DFT results

Task: estimate the r2SCAN meta-GGA result for Ti3Co5B2 [P4/mbm].
Answer: magnetic moment 0.0 μB per atom

Q: What does r2SCAN+U give for Li8Pb2Mn2O11 [P1]?
A: The magnetic moment is 0.0 μB per atom.

Q: What does r2SCAN meta-GGA give for V2MoAu [P4/nmm]?
A: The magnetic moment is 0.0 μB per atom.

Q: What does r2SCAN meta-GGA give for ordered Ba3.5Ca0.5IrO6 [R32]?
A: The magnetic moment is 0.1 μB per atom.

Q: What does r2SCAN meta-GGA give for YCrRh4Ga2 [P4/mmm]?
A: The magnetic moment is 0.0 μB per atom.

Task: estimate the r2SCAN meta-GGA result for MnCoRhSb [F-43m].
Answer: magnetic moment 1.5 μB per atom
Experimentally, MnCoRhSb (alloy, F-43m) has a saturation moment per atom of 1.375 μB (5 K, SQUID magnetometry).

Q: What does r2SCAN+rVV10 give for RaGdAgS3 [C2/m]?
A: The magnetic moment is 0.0 μB per atom.

Task: estimate the r2SCAN+U result for Ba3Mn2PuO9 [P-3m1].
Answer: magnetic moment 0.7 μB per atom

Q: What does r2SCAN meta-GGA give for Pd12Pt3Al [P4/mmm]?
A: The magnetic moment is 0.2 μB per atom.

Q: What does r2SCAN+U give for MgMnF4 [Cmmm]?
A: The magnetic moment is 0.8 μB per atom.

Task: estimate the r2SCAN meta-GGA result for YAmO4 [R-3m].
Answer: magnetic moment 0.7 μB per atom

Q: What does r2SCAN+rVV10 give for RbUI2Br8 [P-1]?
A: The magnetic moment is 0.0 μB per atom.